DFT results

Q: What does DFT (PBE) give for Ta2Nb2VC5 (Imm2)?
A: The energy of formation is -0.58 eV/atom.

Task: estimate the DFT-LDA result for GeBi2Sb2Se7 (P3m1, no. 156) (remark: doubtful: it includes the strain energy of another functional's geometry).
Answer: energy of formation -0.32 eV/atom

Q: What does DFT (PBE) give for ordered Ti0.5Zr0.5N (P-6m2, no. 187)?
A: The energy of formation is -1.66 eV/atom.

Q: What does DFT (r2SCAN) give for ordered Na1.5Li1.5P (P3m1, no. 156) (remark: doubtful: it includes the strain energy of another functional's geometry)?
A: The energy of formation is -0.57 eV/atom.

Task: estimate the SevenNet-0 (machine-learned potential) result for Pb2RuTaO6 (Pmm2, no. 25) (remark: doubtful: it includes the strain energy of another functional's geometry).
Answer: energy of formation -1.63 eV/atom

Task: estimate the rSCAN result for C15 CaAl2 (Fd-3m, no. 227) (remark: doubtful: it includes the strain energy of another functional's geometry).
Answer: energy of formation -0.38 eV/atom
Measurements on it find a formation enthalpy of -100 kJ/mol.

Q: What does PBE+D3 give for gallium(III) phosphide?
A: The energy of formation is -0.43 eV/atom.
When GaP (F-43m) is measured, the formation enthalpy is -24 kcal/mol (298 K).

Task: estimate the PET-OMat-S (machine-learned potential) result for krutaite (copper diselenide).
Answer: energy of formation -0.08 eV/atom
Measurements on CuSe2 (Pnnm) find a formation enthalpy of -43.1 kJ/mol (at 298 K, by calorimetry).

Q: What does DFT (PBE) give for ordered In0.5Ga0.5Sb0.5As0.5 (R3m, no. 160)?
A: The energy of formation is -0.13 eV/atom.

Task: estimate the DFT (PBE) result for La2CrGa10 (I4/mmm, no. 139).
Answer: energy of formation -0.36 eV/atom

Q: What does PET-OMat-S (machine-learned potential) give for W4Ag (I4/mmm, no. 139)?
A: The energy of formation is 0.45 eV/atom.

Task: estimate the DFT (PBEsol) result for NaLi2CuO2 (I4mm, no. 107).
Answer: energy of formation -1.40 eV/atom

Q: What does DFT (PBEsol) give for RuNiGeSi (Pm, no. 6)?
A: The energy of formation is -0.48 eV/atom.

Task: estimate the DFT (PBE) result for MgCdZnS3 (P3m1, no. 156).
Answer: energy of formation -0.93 eV/atom

Task: estimate the r2SCAN+D3(BJ) result for BaPO2I (Cmcm).
Answer: energy of formation -2.07 eV/atom

Task: estimate the DFT (PBEsol) result for SnPbZrNbO6 (Imm2).
Answer: energy of formation -2.29 eV/atom